Relaxed structures from a DFT study of Si on Mg's site in MgAl2O4 (Fd-3m)

They can include metastable forms and reference structures, such as a clean host or a free molecule. Learned potentials proposed many of the starting structures, and made any amorphous part.

A periodic cell (Al24Mg11O48Si), relaxed in HSE06:
84
Lattice="-8.0847 -4.0424 4.0424 -4.0424 4.0424 8.0847 -4.0424 8.0847 -4.0424" pbc="T T T"
Al -4.025 6 -2.024
O -5.915 6.2 -1.933
O -4.134 6.206 -0.144
O -5.928 7.998 -0.148
Al -2.077 1.992 0.015
O -10.013 4.043 0.006
Al -8.078 4.084 0.022
Al -6.055 6.084 0
O -3.971 1.918 0.122
O -6.176 4.172 0.091
O -7.95 5.977 0.095
Si -11.647 4.521 0.481
Mg -7.101 1.013 1.025
Mg -7.08 9.105 1.003
O -3.988 0.102 1.937
O -10.203 1.884 1.925
O -2.153 1.889 1.899
O -7.96 4.166 1.908
O -6.168 5.961 1.888
Al -10.078 -0.033 2.05
Al -2.093 -0.004 2.009
Al -4.08 2.014 2.018
Al -6.07 4.055 2.012
Al -8.124 6.067 2.012
Al -10.093 8.071 2.034
O -5.973 2.145 2.125
O -4.155 3.936 2.096
O -12.123 4.043 2.115
O -9.983 6.198 2.145
O -8.167 7.972 2.142
O -8.17 -0.159 2.172
Mg -9.108 3.073 3.02
Mg -5.052 7.063 3.007
Mg -5.106 -1.036 3.065
O -4.15 2.133 3.904
O -5.951 3.945 3.908
O -8.179 6.158 3.949
O -9.956 -0.159 3.958
Al -4.035 4.039 3.98
Al -12.106 4.084 4.05
Al -10.116 6.067 4.004
O -9.985 7.972 3.961
O -8.068 -1.93 4.059
Al -8.044 0.02 4.083
O -7.979 1.931 4.149
Al -6.06 2.042 4.058
Al -8.071 8.026 4.057
O -6.161 0.147 4.165
O -10.22 4.166 4.168
O -12.033 5.977 4.178
O -6.127 8.146 4.191
O -7.956 9.863 4.172
Mg -11.102 1.013 5.027
Mg -11.125 9.105 5.048
Mg -7.06 5.035 5.068
O -3.927 4.137 5.819
O -7.963 0.147 5.967
O -6.16 1.94 5.967
O -12.037 4.172 5.952
O -10.24 5.961 5.96
O -7.937 8.146 6.001
Al -8.07 2.042 6.068
Al -10.116 4.056 6.057
Al -12.128 6.084 6.073
O -10.002 2.145 6.155
O -8.22 3.945 6.177
O -5.906 6.128 6.222
O -14.061 6.2 6.213
O -12.276 7.998 6.2
Mg -9.063 -1.036 7.021
Mg -4.999 3.068 7.128
Mg -9.121 7.063 7.076
Al -10.11 2.014 8.048
O -8.223 2.133 7.977
O -10.032 3.936 7.972
O -12.272 6.206 7.993
O -10.191 0.103 8.14
Al -8.148 4.039 8.093
Al -14.152 6 8.102
O -12.006 1.918 8.157
O -6.308 4.137 8.201
Al -10.118 -0.004 10.034
O -10.229 1.889 9.975
Al -12.113 1.993 10.051

A periodic cell (Al24Mg11O48Si, charge +1, net moment 1 μB), relaxed in HSE06 with forces of up to 0.12 eV/Å left:
84
Lattice="-8.0847 -4.0424 4.0424 -4.0424 4.0424 8.0847 -4.0424 8.0847 -4.0424" pbc="T T T"
Al -4.029 6.013 -2.035
O -5.921 6.182 -1.932
O -4.116 6.207 -0.158
O -10.107 4.034 -0.122
O -5.928 7.984 -0.14
Al -2.026 1.965 0.044
Al -8.06 4.065 -0.005
Al -6.046 6.075 -0.022
O -3.93 1.905 0.111
O -6.163 4.175 0.087
O -7.968 5.968 0.092
Mg -7.098 1.003 1.036
Mg -7.077 9.1 0.993
Si -10.988 4.924 1.134
O -3.951 0.104 1.912
O -10.207 1.84 1.915
O -2.149 1.901 1.918
O -7.944 4.182 1.883
O -6.158 5.974 1.879
Al -2.064 0.002 2.005
Al -4.057 2.023 2.016
O -12.245 4.033 2.017
Al -6.046 4.056 2.004
Al -8.055 6.071 1.991
O -10.109 6.199 2.013
O -5.96 2.149 2.115
O -4.145 3.941 2.105
O -8.212 7.961 2.116
O -8.154 -0.194 2.2
Mg -5.081 -1.006 3.031
Mg -9.151 3.107 2.97
Mg -5.034 7.056 3.022
O -4.162 2.141 3.917
O -5.948 3.959 3.911
O -8.232 6.15 3.89
O -10.006 7.961 3.91
O -9.922 -0.194 3.969
Al -6.077 2.06 4.025
Al -4.039 4.043 4.016
Al -8.088 8.054 4.034
O -7.975 -2.144 4.148
Al -8.049 0.044 4.073
O -6.175 0.151 4.145
O -7.999 1.951 4.124
Al -12.126 4.066 4.062
Al -10.132 6.071 4.068
O -10.239 4.182 4.178
O -12.031 5.969 4.154
O -6.166 8.144 4.165
O -7.966 9.965 4.156
Mg -11.087 1.003 5.024
Mg -11.129 9.101 5.045
Mg -7.067 5.06 5.056
O -7.977 0.151 5.948
O -6.18 1.946 5.943
O -3.925 4.132 5.928
Al -6.076 0.06 6.046
Al -8.097 2.06 6.045
O -12.037 4.175 5.96
O -10.244 5.975 5.964
O -7.958 8.144 5.956
Al -10.12 4.057 6.075
Al -12.145 6.076 6.077
Al -6.038 8.027 6.085
O -10.007 2.149 6.162
O -8.212 3.96 6.175
O -5.879 6.113 6.244
O -14.055 6.181 6.201
O -12.262 7.984 6.193
Mg -9.092 -1.005 7.041
Mg -5.042 3.038 7.079
Mg -9.101 7.057 7.088
O -8.205 2.141 7.96
O -10.017 3.941 7.976
O -12.279 6.206 8.007
Al -10.107 2.023 8.065
Al -8.106 4.043 8.084
Al -14.156 6.012 8.094
O -10.211 0.105 8.173
O -12.011 1.905 8.193
O -6.193 4.132 8.196
O -10.205 1.9 9.973
Al -10.117 0.002 10.06
Al -12.078 1.965 10.097

A periodic cell (Al24Mg11O48Si, charge +1, net moment 1 μB), relaxed in HSE06:
84
Lattice="-8.0847 -4.0424 4.0424 -4.0424 4.0424 8.0847 -4.0424 8.0847 -4.0424" pbc="T T T"
Al -4.027 6.011 -2.022
O -5.924 6.183 -1.924
O -4.126 6.199 -0.126
O -5.906 8.001 -0.146
Al -2.04 1.987 -0.001
Al -8.08 4.096 0.047
Al -6.038 6.073 -0.01
O -3.93 1.893 0.098
O -10.206 4.144 0.132
O -6.168 4.168 0.105
O -7.942 5.979 0.106
Mg -7.091 1.02 1.009
Mg -7.055 9.111 1.014
Si -11.24 5.183 1.146
O -3.936 0.09 1.899
O -10.209 1.87 1.936
O -2.153 1.886 1.89
O -7.948 4.17 1.92
O -6.149 5.969 1.898
Al -2.046 -0.005 1.998
Al -4.047 2.008 2.009
O -12.12 3.91 2.022
Al -6.039 4.045 2.013
O -9.978 6.076 2.013
Al -8.036 6.065 2.009
O -8.172 -0.147 2.145
O -5.949 2.133 2.115
O -4.139 3.924 2.103
O -8.205 7.961 2.122
Mg -5.06 -1.022 3.023
Mg -9.101 3.057 3.022
Mg -5.039 7.063 3.04
O -8.061 -2.034 3.915
O -9.942 -0.167 3.945
O -4.142 2.122 3.916
O -5.932 3.942 3.913
O -8.222 6.162 3.916
O -10.019 7.94 3.899
Al -8.055 0.034 4.036
Al -6.05 2.039 4.025
Al -4.016 4.026 4.005
Al -8.085 8.06 4.039
O -6.164 0.118 4.142
O -7.965 1.932 4.128
Al -12.115 4.061 4.083
Al -10.123 6.063 4.087
O -10.228 4.175 4.163
O -12.028 5.97 4.215
O -6.171 8.174 4.161
O -7.983 9.957 4.161
Mg -11.087 0.998 5.036
Mg -7.062 5.048 5.042
Mg -11.133 9.086 5.059
O -7.954 0.149 5.927
O -6.156 1.932 5.937
O -3.918 4.14 5.918
Al -6.061 0.042 6.04
Al -8.075 2.045 6.046
O -12.031 4.179 5.985
O -10.24 5.974 5.988
O -7.966 8.158 5.959
Al -10.109 4.052 6.083
Al -12.151 6.09 6.111
Al -6.044 8.048 6.068
O -9.99 2.145 6.152
O -8.198 3.947 6.166
O -5.914 6.143 6.19
O -14.08 6.237 6.256
O -12.302 8.018 6.252
Mg -9.032 -1.066 6.996
Mg -5.025 3.034 7.07
Mg -9.093 7.067 7.096
O -8.186 2.132 7.957
O -10.004 3.933 7.973
O -12.31 6.248 8.033
Al -10.088 2.007 8.052
Al -8.092 4.033 8.077
Al -14.188 6.052 8.138
O -10.183 0.084 8.156
O -11.996 1.894 8.168
O -6.164 4.139 8.187
O -10.202 1.902 9.96
Al -10.132 0.028 10.06
Al -12.098 1.996 10.053

A periodic cell (Al24Mg11O48Si, charge +2), relaxed in DD-RSH-CAM with forces of up to 0.16 eV/Å left:
84
Lattice="-8.0847 -4.0424 4.0424 -4.0424 4.0424 8.0847 -4.0424 8.0847 -4.0424" pbc="T T T"
Al -4.012 5.986 -2.045
O -5.881 6.22 -1.947
O -4.109 6.232 -0.18
O -5.886 8.001 -0.173
Al -2.065 1.985 0.023
Al -8.029 4.074 0.017
Al -6.028 6.082 -0.027
O -3.933 1.895 0.121
O -10.157 4.088 0.06
O -6.151 4.18 0.092
O -7.946 5.966 0.093
Mg -7.093 1.009 1.029
Si -11.113 5.049 1.01
Mg -7.07 9.093 1.001
O -3.94 0.109 1.907
O -10.211 1.862 1.912
O -2.137 1.895 1.9
O -7.956 4.176 1.889
O -6.147 5.967 1.874
Al -2.072 0.017 1.993
Al -4.057 2.022 2.023
Al -6.036 4.047 2.011
O -12.064 4.09 1.968
O -10.159 6.014 1.961
Al -8.026 6.049 1.983
O -5.956 2.147 2.125
O -4.144 3.932 2.113
O -8.245 7.916 2.099
O -8.168 -0.182 2.186
Mg -5.07 -1.005 3.027
Mg -9.098 3.054 3.025
Mg -5.03 7.052 3.029
O -4.153 2.135 3.923
O -5.942 3.95 3.912
O -8.255 6.14 3.868
O -10.024 7.915 3.877
O -9.936 -0.182 3.954
Al -6.059 2.052 4.029
Al -4.038 4.035 4.017
Al -8.098 8.038 4.024
O -8.027 -2.083 4.095
Al -8.065 0.059 4.058
Al -12.105 4.075 4.093
Al -10.139 6.049 4.099
O -6.186 0.131 4.157
O -7.972 1.931 4.15
O -10.233 4.176 4.167
O -12.029 5.967 4.178
O -6.178 8.141 4.163
O -7.969 9.947 4.154
Mg -11.094 1.009 5.03
Mg -7.072 5.052 5.05
Mg -11.12 9.094 5.052
O -7.965 0.131 5.936
O -6.181 1.929 5.942
O -3.918 4.15 5.941
O -7.96 8.14 5.945
Al -6.085 0.061 6.037
O -12.03 4.18 5.972
O -10.248 5.967 5.976
Al -8.093 2.053 6.064
Al -10.111 4.047 6.088
Al -12.15 6.082 6.095
Al -6.042 8.03 6.081
O -9.998 2.146 6.167
O -8.21 3.951 6.181
O -5.891 6.128 6.231
O -14.07 6.219 6.241
O -12.296 8.001 6.236
Mg -9.095 -1.005 7.052
Mg -5.047 3.034 7.075
Mg -9.094 7.052 7.093
O -8.2 2.135 7.969
O -10.01 3.932 7.979
O -12.303 6.231 8.013
Al -10.1 2.022 8.066
Al -8.105 4.035 8.084
Al -14.169 5.989 8.111
O -10.215 0.11 8.182
O -12.002 1.895 8.189
O -6.181 4.15 8.204
Al -10.129 0.016 10.049
O -10.222 1.894 9.986
Al -12.099 1.985 10.057

A periodic cell (Al24Mg11O48Si, charge +1, net moment 1 μB), relaxed in DD-RSH-CAM:
84
Lattice="-8.0847 -4.0424 4.0424 -4.0424 4.0424 8.0847 -4.0424 8.0847 -4.0424" pbc="T T T"
Al -4.023 6.015 -2.026
O -5.918 6.192 -1.922
O -5.899 7.999 -0.152
O -4.128 6.205 -0.133
Al -2.043 1.986 0.003
Al -8.073 4.096 0.046
Al -6.035 6.074 -0.012
O -3.928 1.891 0.102
O -10.212 4.151 0.142
O -6.167 4.172 0.108
O -7.935 5.972 0.106
Mg -7.088 1.018 1.014
Mg -7.06 9.111 1.011
Si -11.234 5.178 1.141
O -3.932 0.095 1.895
O -10.211 1.864 1.929
O -2.16 1.883 1.887
O -7.943 4.173 1.912
O -6.154 5.967 1.893
Al -2.047 -0.001 1.996
Al -4.048 2.01 2.01
O -12.113 3.914 2.014
Al -6.039 4.046 2.014
O -9.981 6.068 2.005
Al -8.04 6.061 2.005
O -5.946 2.138 2.12
O -4.144 3.923 2.109
O -8.213 7.954 2.124
O -8.175 -0.152 2.154
Mg -5.06 -1.022 3.023
Mg -9.101 3.057 3.021
Mg -5.039 7.062 3.039
O -8.055 -2.042 3.921
O -9.936 -0.173 3.943
O -4.147 2.129 3.913
O -5.93 3.939 3.91
O -8.228 6.164 3.91
O -10.017 7.932 3.893
Al -8.054 0.036 4.04
Al -6.051 2.041 4.026
Al -4.018 4.029 4.007
Al -8.086 8.058 4.037
O -6.168 0.124 4.145
O -7.962 1.929 4.133
Al -12.113 4.063 4.084
Al -10.124 6.061 4.089
O -10.231 4.178 4.169
O -12.023 5.966 4.222
O -6.174 8.173 4.166
O -7.975 9.951 4.161
Mg -11.087 0.999 5.038
Mg -7.062 5.047 5.044
Mg -11.132 9.09 5.056
O -7.95 0.155 5.924
O -6.16 1.927 5.934
O -3.912 4.143 5.915
Al -6.064 0.042 6.037
Al -8.076 2.045 6.047
O -12.027 4.181 5.982
O -10.242 5.971 5.985
O -7.962 8.163 5.955
Al -10.108 4.051 6.085
Al -12.151 6.09 6.112
Al -6.043 8.047 6.07
O -9.988 2.149 6.158
O -8.202 3.943 6.171
O -5.91 6.146 6.199
O -14.076 6.243 6.26
O -12.308 8.016 6.256
Mg -9.029 -1.069 6.994
Mg -5.026 3.034 7.07
Mg -9.092 7.068 7.095
O -8.192 2.137 7.955
O -10.001 3.93 7.969
O -12.314 6.252 8.029
Al -10.091 2.009 8.053
Al -8.094 4.034 8.077
Al -14.187 6.044 8.137
O -10.19 0.09 8.158
O -11.995 1.893 8.176
O -6.171 4.143 8.191
O -10.205 1.897 9.957
Al -10.132 0.029 10.052
Al -12.096 1.993 10.059

A periodic cell (Al24Mg11O48Si), relaxed in DD-RSH-CAM:
84
Lattice="-8.0847 -4.0424 4.0424 -4.0424 4.0424 8.0847 -4.0424 8.0847 -4.0424" pbc="T T T"
Al -4.023 5.99 -2.021
O -5.912 6.205 -1.93
O -4.134 6.213 -0.15
O -5.921 7.998 -0.156
Al -2.09 1.989 0.014
O -10.028 4.043 0.007
Al -8.086 4.091 0.027
Al -6.055 6.086 -0.002
O -3.977 1.916 0.125
O -6.183 4.177 0.096
O -7.949 5.978 0.101
Si -11.65 4.519 0.478
Mg -7.101 1.01 1.025
Mg -7.077 9.108 1
O -3.994 0.104 1.936
O -10.203 1.877 1.925
O -2.161 1.883 1.893
O -7.958 4.175 1.907
O -6.167 5.961 1.883
Al -2.107 -0.005 2.008
Al -4.085 2.012 2.017
Al -6.073 4.056 2.012
Al -8.119 6.076 2.018
Al -10.086 8.076 2.042
Al -10.075 -0.037 2.053
O -5.973 2.147 2.128
O -4.162 3.931 2.098
O -12.121 4.043 2.099
O -8.17 -0.17 2.178
O -9.957 6.224 2.171
O -8.159 7.979 2.151
Mg -9.107 3.072 3.021
Mg -5.049 7.066 3.004
Mg -5.112 -1.039 3.065
O -4.156 2.135 3.899
O -5.949 3.941 3.903
O -9.95 -0.17 3.958
Al -4.036 4.037 3.975
Al -12.101 4.091 4.042
Al -10.11 6.076 4.01
O -8.172 6.167 3.955
O -9.977 7.979 3.969
O -8.068 -1.946 4.06
Al -8.041 0.011 4.087
Al -6.062 2.04 4.058
Al -8.066 8.025 4.062
O -6.165 0.148 4.172
O -7.975 1.923 4.153
O -10.221 4.175 4.17
O -12.027 5.978 4.179
O -6.122 8.146 4.197
O -7.944 9.849 4.184
Mg -11.102 1.01 5.027
Mg -7.059 5.032 5.069
Mg -11.127 9.108 5.051
O -3.922 4.141 5.802
O -12.032 4.177 5.945
O -7.956 0.148 5.963
O -6.162 1.938 5.965
O -10.245 5.961 5.961
O -7.931 8.146 6.006
Al -8.07 2.04 6.066
Al -10.116 4.056 6.055
Al -12.129 6.086 6.072
O -10 2.147 6.154
O -8.225 3.941 6.179
O -5.901 6.128 6.227
O -14.058 6.205 6.216
O -12.284 7.998 6.206
Mg -9.062 -1.039 7.016
Mg -4.997 3.069 7.131
Mg -9.124 7.067 7.079
Al -10.11 2.012 8.042
O -8.229 2.135 7.972
O -10.03 3.931 7.966
O -12.278 6.213 7.994
O -10.192 0.104 8.134
Al -8.153 4.037 8.092
Al -14.149 5.99 8.105
O -12.003 1.916 8.151
O -6.326 4.141 8.206
Al -10.12 -0.005 10.02
O -10.235 1.883 9.967
Al -12.114 1.989 10.038

A periodic cell (Al24Mg11O48Si, charge +1, net moment 1 μB), relaxed in DD-RSH-CAM:
84
Lattice="-8.0847 -4.0424 4.0424 -4.0424 4.0424 8.0847 -4.0424 8.0847 -4.0424" pbc="T T T"
Al -4.025 6.004 -2.037
O -5.912 6.188 -1.932
O -4.116 6.214 -0.165
O -10.114 4.043 -0.119
O -5.919 7.984 -0.147
Al -2.034 1.965 0.045
Al -8.052 4.069 0
Al -6.042 6.078 -0.025
O -3.93 1.9 0.117
O -6.159 4.18 0.088
O -7.96 5.966 0.093
Mg -7.096 1.005 1.037
Mg -7.076 9.099 0.995
Si -10.988 4.921 1.134
O -3.946 0.107 1.91
O -10.212 1.826 1.91
O -2.156 1.898 1.912
O -7.93 4.187 1.879
O -6.155 5.973 1.873
Al -2.06 0.006 2.002
Al -4.058 2.022 2.018
O -12.242 4.042 2.009
Al -6.043 4.057 2.003
Al -8.048 6.068 1.987
O -10.119 6.195 2.003
O -5.955 2.153 2.119
O -4.148 3.938 2.109
O -8.221 7.95 2.115
O -8.156 -0.2 2.205
Mg -5.084 -1.007 3.033
Mg -9.166 3.12 2.957
Mg -5.035 7.056 3.023
O -4.163 2.143 3.915
O -5.942 3.957 3.908
O -8.24 6.15 3.882
O -10.007 7.95 3.902
O -9.918 -0.2 3.966
Al -6.076 2.063 4.024
Al -4.037 4.041 4.016
Al -8.091 8.049 4.031
Al -8.052 0.06 4.07
O -6.183 0.16 4.146
O -7.996 1.956 4.126
Al -12.123 4.069 4.07
Al -10.136 6.068 4.075
O -7.965 -2.16 4.157
O -10.244 4.187 4.193
O -12.029 5.966 4.163
O -6.172 8.14 4.167
O -7.964 9.955 4.159
Mg -11.085 1.005 5.026
Mg -11.127 9.099 5.046
Mg -7.068 5.054 5.054
O -7.976 0.16 5.94
O -6.183 1.943 5.939
O -3.922 4.138 5.922
Al -6.082 0.056 6.04
Al -8.098 2.063 6.046
O -12.035 4.18 5.964
O -10.249 5.973 5.968
O -7.956 8.14 5.951
Al -10.12 4.057 6.08
Al -12.148 6.078 6.081
Al -6.038 8.022 6.084
O -10.004 2.153 6.168
O -8.215 3.957 6.18
O -5.874 6.115 6.249
O -14.054 6.188 6.211
O -12.269 7.984 6.204
Mg -9.09 -1.007 7.038
Mg -5.041 3.041 7.081
Mg -9.1 7.056 7.088
O -8.207 2.143 7.96
O -10.013 3.938 7.975
O -12.288 6.214 8.007
Al -10.105 2.022 8.065
Al -8.107 4.041 8.086
Al -14.159 6.004 8.097
O -10.212 0.107 8.176
O -12.006 1.9 8.192
O -6.2 4.138 8.2
O -10.21 1.898 9.966
Al -10.121 0.006 10.063
Al -12.077 1.965 10.089

A periodic cell (Al24Mg11O48Si, charge +1, net moment 1 μB), relaxed in HSE06:
84
Lattice="-8.0847 -4.0424 4.0424 -4.0424 4.0424 8.0847 -4.0424 8.0847 -4.0424" pbc="T T T"
Al -4.024 6.01 -2.034
O -5.902 6.199 -1.943
O -4.129 6.186 -0.143
O -5.926 7.985 -0.13
Al -2.043 2.016 0.025
O -9.982 4.036 0.006
Al -8.041 4.052 0.005
Al -6.039 6.071 -0.013
O -3.933 1.918 0.128
O -6.153 4.162 0.096
O -7.943 5.956 0.083
Si -11.245 4.92 0.878
Mg -7.075 1.018 1.029
Mg -7.086 9.086 1.017
O -3.938 0.12 1.93
O -10.214 1.88 1.909
O -2.123 1.913 1.918
O -7.949 4.146 1.899
O -10.212 5.948 1.902
O -6.165 5.96 1.892
Al -2.05 0.016 2.02
Al -4.045 2.029 2.033
Al -6.04 4.049 2.019
Al -8.076 6.018 1.965
O -5.947 2.149 2.135
O -4.137 3.943 2.127
O -12.117 4.038 2.143
O -8.26 7.896 2.081
O -8.184 -0.133 2.153
Mg -5.062 -1.002 3.046
Mg -9.102 3.052 3.02
Mg -5.04 7.053 3.025
O -9.97 -0.133 3.939
O -4.139 2.147 3.935
O -5.937 3.961 3.926
O -8.267 6.118 3.857
O -10.04 7.894 3.864
Al -4.025 4.051 4.028
Al -8.105 8.031 4.017
O -8.075 -1.893 4.05
Al -8.07 0.058 4.054
O -6.172 0.152 4.149
Al -6.049 2.061 4.053
Al -12.115 4.051 4.084
Al -10.154 6.019 4.059
O -6.184 8.141 4.147
O -7.976 9.922 4.148
O -7.969 1.948 4.154
O -10.221 4.146 4.176
O -12.036 5.956 4.181
Mg -11.095 1.017 5.048
Mg -7.076 5.06 5.046
Mg -11.105 9.086 5.039
O -3.908 4.167 5.922
O -7.975 8.139 5.94
Al -6.096 0.042 6.026
O -7.972 0.151 5.953
O -6.149 1.95 5.974
O -12.027 4.161 5.973
O -10.231 5.96 5.961
Al -8.069 2.061 6.074
Al -10.105 4.048 6.086
Al -12.138 6.069 6.084
Al -6.055 8.05 6.068
O -9.988 2.148 6.175
O -8.198 3.961 6.185
O -5.911 6.143 6.213
O -14.067 6.199 6.219
O -12.253 7.983 6.195
Mg -9.074 -1.004 7.062
Mg -4.989 3.099 7.135
Mg -9.097 7.053 7.087
O -8.19 2.143 7.985
O -9.997 3.943 7.987
O -12.267 6.186 7.993
Al -10.091 2.029 8.076
Al -8.093 4.049 8.098
Al -14.158 6.011 8.098
O -10.192 0.118 8.184
O -11.997 1.92 8.187
O -6.199 4.167 8.217
O -10.208 1.912 9.999
Al -10.104 0.014 10.072
Al -12.101 2.016 10.075

A periodic cell (Al24Mg11O48Si, charge +1, net moment 1 μB), relaxed in DD-RSH-CAM with forces of up to 0.11 eV/Å left:
84
Lattice="-8.0847 -4.0424 4.0424 -4.0424 4.0424 8.0847 -4.0424 8.0847 -4.0424" pbc="T T T"
Al -4.021 6.006 -2.034
O -5.895 6.206 -1.941
O -4.13 6.191 -0.15
O -5.919 7.984 -0.137
Al -2.047 2.013 0.027
O -9.984 4.043 0.011
Al -8.047 4.057 0.008
Al -6.037 6.072 -0.013
O -3.932 1.914 0.132
O -6.159 4.167 0.098
O -7.936 5.956 0.087
Si -11.238 4.925 0.883
Mg -7.075 1.016 1.028
Mg -7.087 9.089 1.013
O -3.937 0.123 1.926
O -10.217 1.874 1.906
O -2.13 1.909 1.914
O -7.944 4.153 1.896
O -10.215 5.941 1.894
O -6.165 5.957 1.887
Al -2.055 0.017 2.019
Al -4.048 2.027 2.032
Al -6.04 4.049 2.017
Al -8.07 6.018 1.965
O -5.945 2.153 2.137
O -4.142 3.939 2.129
O -12.111 4.047 2.141
O -8.265 7.891 2.085
O -8.186 -0.142 2.159
Mg -5.065 -1.005 3.047
Mg -9.102 3.054 3.021
Mg -5.039 7.054 3.023
O -9.963 -0.142 3.937
O -4.145 2.15 3.929
O -5.935 3.956 3.92
O -8.272 6.123 3.854
O -10.037 7.889 3.86
Al -4.026 4.05 4.025
Al -8.104 8.03 4.018
O -8.07 -1.898 4.057
Al -8.066 0.049 4.057
Al -6.051 2.06 4.05
Al -12.111 4.056 4.078
Al -10.153 6.021 4.072
O -6.175 0.157 4.155
O -7.967 1.94 4.157
O -10.223 4.154 4.183
O -12.03 5.956 4.189
O -6.185 8.143 4.152
O -7.97 9.914 4.153
Mg -11.095 1.015 5.047
Mg -7.075 5.055 5.047
Mg -11.108 9.089 5.038
O -7.966 0.156 5.95
O -3.903 4.17 5.911
O -7.97 8.141 5.939
Al -6.095 0.051 6.026
O -6.154 1.949 5.969
O -12.025 4.166 5.967
O -10.235 5.956 5.962
Al -8.071 2.06 6.072
Al -10.106 4.047 6.087
Al -12.14 6.071 6.087
Al -6.052 8.047 6.07
O -9.987 2.151 6.177
O -8.203 3.956 6.188
O -5.905 6.145 6.219
O -14.065 6.204 6.226
O -12.261 7.981 6.201
Mg -9.072 -1.006 7.06
Mg -4.982 3.106 7.142
Mg -9.098 7.054 7.09
O -8.196 2.147 7.98
O -9.995 3.939 7.981
O -12.273 6.192 7.991
Al -10.092 2.029 8.072
Al -8.095 4.048 8.097
Al -14.158 6.008 8.101
O -10.196 0.121 8.185
O -11.994 1.915 8.188
O -6.209 4.171 8.222
O -10.213 1.907 9.991
Al -10.105 0.015 10.067
Al -12.1 2.013 10.07
